DFT results

Q: What does PBE give for tetragonal GaNb₅Zr₄ (space group #99)?
A: The volume is 19.8 Å³ per atom.

Task: estimate the r2SCAN result for orthorhombic KLi₂O₄Ta (space group #40).
Answer: volume 14.1 Å³ per atom

Q: What does r2SCAN give for hexagonal Ge₂Mn₃Pd₃ (space group #189)?
A: The volume is 15.2 Å³ per atom.

Q: What does r2SCAN+rVV10 give for tetragonal Ba₅F₈HP (space group #99)?
A: The volume is 19.8 Å³ per atom.

Task: estimate the r2SCAN+rVV10 result for orthorhombic Ba₂BiBr₅Sr₂ (space group #71).
Answer: volume 38.4 Å³ per atom

Task: estimate the r2SCAN+rVV10 result for monoclinic Cl₅FeK₂ (space group #15).
Answer: volume 26.7 Å³ per atom

As measured, BeAl2O4 (Pnma) has a volume of 8.14 Å³/atom (diffraction).
Q: What does PBE give for BeAl2O4 (space group Fd-3m)?
A: The volume is 8.4 Å³ per atom.

In the lab, TiF3 (R-3c) shows a volume of 14.53 Å³/atom (diffraction).
Task: estimate the r2SCAN result for ReO3-type titanium trifluoride.
Answer: volume 15.0 Å³ per atom